r2SCAN run on barium iridium germanide BaIrGe2 in R-3m finished: formation energy per atom = -0.60 eV/atom
PBEsol run on chalcopyrite AgGaS2, -3% biaxial strain in the (110) plane finished: theoretical bandgap energy = 1.04 eV; vs observed: unstrained AgGaS2 (I-42d): band gap 2.7 eV
PBEsol run on In4GaN5 in R-3m finished: wavenumber of the lowest-lying optical phonon at the Brillouin zone centre (negative if imaginary) = 73.01 cm^-1
MACE-MPA-0 (machine-learned potential) run on C6Mo3Si2Ti in P3m1, -0.75% uniaxial strain along [0001] finished: wavenumber of the lowest-lying optical phonon at the Brillouin zone centre (negative if imaginary) = -126.8 cm^-1
PBEsol run on BeCuInSe3 in Cm finished: formation energy per atom = -0.50 eV/atom
PBEsol+D3(BJ) run on silver aluminum gallium sulfide Ag2AlGaS4 in I-4 finished: bulk modulus B = 80 GPa
PET-OMat-S (machine-learned potential) run on Ta3P5 in Cmcm (remark: doubtful: this method may have relaxed the cell to another structure than the given one) finished: volume per atom = 19.1 A^3/atom
rev-vdW-DF2 run on Rh3In4 intermetallic in R-3m (remark: doubtful: it includes the strain energy of another functional's geometry) finished: formation energy per atom = -0.31 eV/atom
PET-OMAD-S (machine-learned potential) run on NiCu2 intermetallic in I4/mmm, -2.4% uniaxial strain along [110], other dimensions held finished: total energy per atom referenced to zero strain = 4.397 meV atom⁻¹, stress along the uniaxial loading direction (positive for tension) = -5.550 GPa
LDA run on IrPdSi in F-43m finished: elastic modulus C44 = 62.87 GPa, Hill-averaged Poisson ratio = 0.340, polycrystalline longitudinal elastic wave velocity vl = 5.386 km/s, transverse sound velocity vt of the polycrystalline aggregate = 2.652 km/s, Debye characteristic temperature from elastic data = 363.4 K
r2SCAN run on Al3BP3As in Pmm2 (remark: doubtful) finished: electron effective mass m* = 0.32 mₑ
PET-OMAD-S (machine-learned potential) run on CdMg2STe2 in C222 finished: wavenumber of the lowest-lying optical phonon at the Brillouin zone centre (negative if imaginary) = 24.31 cm^-1
r2SCAN run on Ag2KSbSe4 in I-42m, +1% biaxial strain in the (100) plane finished: wavenumber of the lowest-lying optical phonon at the Brillouin zone centre (negative if imaginary) = 28.98 cm^-1
PBEsol run on yttrium indium aluminum nitride YInAl2N4 in I-4, +4.5% biaxial strain in the (001) plane, other dimensions held finished: wavenumber of the lowest-lying optical phonon at the Brillouin zone centre (negative if imaginary) = 161.0 cm^-1
PBEsol run on LuNbOS3 in C2 (remark: doubtful) finished: direction-averaged optical dielectric constant = 10.49, long-wavelength index of refraction (isotropic average) = 3.239
PET-MAD-S 1.6 (machine-learned potential) run on hafnium niobium aluminum carbide Hf3NbAl2C2 in P3m1 finished: volume per atom = 15.9 A^3/atom
PBEsol run on AlZr6Sn intermetallic in P-6m2 finished: intrinsic resistivity at 300 K = 73.1 uOhm cm
B3PW91 run on B7NP6 in I-4m2, -3.6% uniaxial strain along [001], other dimensions held finished: theoretical bandgap energy = 1.64 eV
r2SCAN+rVV10 run on YRu2P2 in Fmmm finished: volume per atom = 15.4 A^3/atom
LDA run on Cu2GeS2Se2Zn in Fmm2, on the lattice of Cu2ZnSiS2Se2 finished: theoretical bandgap energy = 0.19 eV; vs observed: Cu2GeS2Se2Zn (alloy, I-4): band gap 1.69 eV (film, external quantum efficiency edge)
r2SCAN run on thallium vanadium fluoride Tl2VF6 in Fm-3m, -0.8% uniaxial strain along [111] finished: spin polarisation near the Fermi level = 100 %, stress along the uniaxial loading direction (positive for tension) = -0.183 GPa
PBEsol run on LaAgAu2 intermetallic in I4/mmm, on the lattice of LaRhAu2 finished: D(E) averaged from about 0.2 eV below to about 0.2 eV above EF = 0.654 states/eV per atom, mean Fermi velocity ⟨vF⟩ = 4.645 10⁵ m/s
SevenNet-0 (machine-learned potential) run on Rb2ZnO2 in Ibam (remark: without LO-TO splitting) finished: ω_max(Γ) = 439 cm^-1
r2SCAN run on yttrium lutetium aluminum oxide Y2LuAlO in P4/mmm, at 15 GPa (remark: without LO-TO splitting) finished: ω_max(Γ) = 538 cm^-1
r2SCAN run on strontium magnesium telluride SrMgTe2 in R-3m finished: electron effective mass m* = 0.38 mₑ
PET-MAD-S 1.6 (machine-learned potential) run on magnesium mercury zinc telluride MgHg2Zn2Te5 in R3m finished: volume per atom = 32.3 A^3/atom
SevenNet-l3i5 (machine-learned potential) run on tantalum vanadium germanide Ta2VGe6 in C222 finished: bulk modulus B = 125 GPa
MACE-MPA-0 (machine-learned potential) run on indium aluminum gallium nitride In2AlGa3N6 in P1 finished: volume per atom = 12.7 A^3/atom
PBEsol run on Ga4P3N in Cm finished: volume per atom = 17.7 A^3/atom
r2SCAN+SOC run on Ti2Ru6B in Fm-3m finished: volume per atom = 13.4 A^3/atom
rev-vdW-DF2 run on Ga2SeTe in R3m finished: volume per atom = 27.8 A^3/atom
PBEsol run on tungsten aluminum oxide WAlO4 in Cmmm (remark: doubtful) finished: D(E) averaged from about 0.4 eV below to about 0.4 eV above EF = 0.181 states/eV per atom